Formula; Symmetry; Case; Method; Remark; Result; experiment
D022 vanadium trialuminide; -; -; LDA; -; near-Fermi-level density of states (DOS, window half-width ≈ 0.4 eV) 0.297 states/eV per atom; -
orthorhombic ordered Ga0.6Al0.4P0.8As0.2; Imm2, orthorhombic; (100) slab, 7.9 Å film; HSE06@PBE; -; calculated E_g^dir 2.018 eV; -
tetragonal dinickel boride; I4/mcm, tetragonal; neutral boron monovacancy (VB), 24-atom cell; r2SCAN; -; near-Fermi-level density of states (DOS, window half-width ≈ 0.4 eV) 0.709 states/eV per atom; -
cubic SrF2; Fm-3m; (111) surface, 10.1 Å film; PBE; -; IP 7.67 eV; SrF2 (Fm-3m): ionisation energy = 10.96 eV (printed as work function, Fermi energy plus half the gap)
Fe3Ni2; C2/m; -; PBE; -; formation enthalpy 0.01 eV atom⁻¹; -
tetragonal ZnPbPF; P4/nmm, tetragonal; (100) slab, 7.9 Å film; PBE; doubtful: it includes the strain energy of another functional's geometry; surface energy γ 0.41 J/m^2; -
rutile germanium oxide; -; (110) slab, 9.4 Å film; PBEsol+D3(BJ); -; calculated bandgap 1.24 eV; bulk GeO2 (rutile, P42/mnm): band gap = 4.6 eV
ZnSnSb2; -; (001) film, about 14 Å thick; PBEsol; -; "a-axis lattice constant 4.528 angstrom; ⟨d_NN⟩ 2.872 angstrom; thickness between the outermost atoms 13.44 angstrom"; -
tetragonal CoMnVTi; P4mm, tetragonal; (110) slab, 8.3 Å film; PBE; -; "⟨d_NN⟩ 2.386 angstrom; slab thickness d between the centres of the outermost atoms 6.461 angstrom; shortest interatomic contact 2.253 angstrom"; -
B2 FeV; -; -; PBE; -; volume per atom 11.9 Å^3/atom; volume = 12.32 Å³/atom (diffraction)
orthorhombic Ge2NCl; Pmn21, orthorhombic; nanosheet, 2 layers; rev-vdW-DF2; -; "⟨d_NN⟩ 2.151 angstrom; thickness between the outermost atoms 17.82 angstrom; average layer spacing d_avg 10.13 angstrom"; -
ordered In0.5Ga0.5Se0.5Te0.5; -; nanosheet; HSE06@PBE; doubtful; EA 3.99 eV; -
tetragonal ZnPtO2; P4/nmm, tetragonal; nanosheet, 3 layers; rev-vdW-DF2; -; IP 5.92 eV; -
L12 Ag3Au; -; (111) slab, 9.6 Å film; PBE; -; "⟨d_NN⟩ 2.911 angstrom; slab thickness d between the centres of the outermost atoms 7.149 angstrom; shortest interatomic contact 2.905 angstrom"; -
Cd2SSe; P-4m2; -; LDA; -; "elastic tensor component C44 23.24 GPa; Poisson's ratio (Hill) 0.382; polycrystalline P-wave velocity 3.997 km s⁻¹; transverse sound velocity v_t of the polycrystalline aggregate 1.747 km s⁻¹; Θ_D (elastic) 198.9 K"; -
Co3Ru; Pm-3m; -; PBE; -; Θ_D (elastic) 505.3 K; -
rhombohedral V2CSi; R-3m, rhombohedral; (11-20) slab, 4.3 Å film; r2SCAN; -; "⟨d_NN⟩ 2.062 angstrom; slab thickness d between the centres of the outermost atoms 2.940 angstrom; shortest interatomic contact 1.945 angstrom"; -
stishovite (silicon(IV) oxide); -; (101) slab, 6.8 Å film; HSE06@PBE; -; calculated E_g^dir 6.371 eV; bulk SiO2 (P42/mnm): optical gap = 8.75 eV (single crystal, 290 K, optical absorption threshold)
rock salt indium mononitride; -; (001) slab, 9.3 Å film; LDA; -; near-Fermi-level density of states (DOS, window half-width ≈ 0.2 eV) 0.181 states/eV per atom; -
orthorhombic BC2As; Pmm2, orthorhombic; under +1% of biaxial strain in the (100) plane; PBEsol; -; "a-axis lattice constant 2.919 angstrom; unit cell dimension b 2.968 angstrom; unit-cell parameter c 4.304 angstrom"; -
orthorhombic Sc4InYN6; Cmmm, orthorhombic; neutral indium-on-scandium antisite defect (InSc) (site 2 of 2), 24-atom cell; LDA; -; "mean outward NN displacement Δr around the defect 0.064 angstrom; maximum host-atom displacement 0.075 angstrom"; -
Fe3Co3IrIn; Pmmm; -; SevenNet-l3i5 (machine-learned potential); -; maximum zone-centre vibrational frequency of the computational cell 263.8 cm^-1; -
TiVSiGe; Pmm2; -; PBE; -; B_0 142 GPa; -
monoclinic Cd12Se9TeS2; Cm, monoclinic; -; Stillinger-Weber (force field); -; volume per atom 27.7 Å^3/atom; -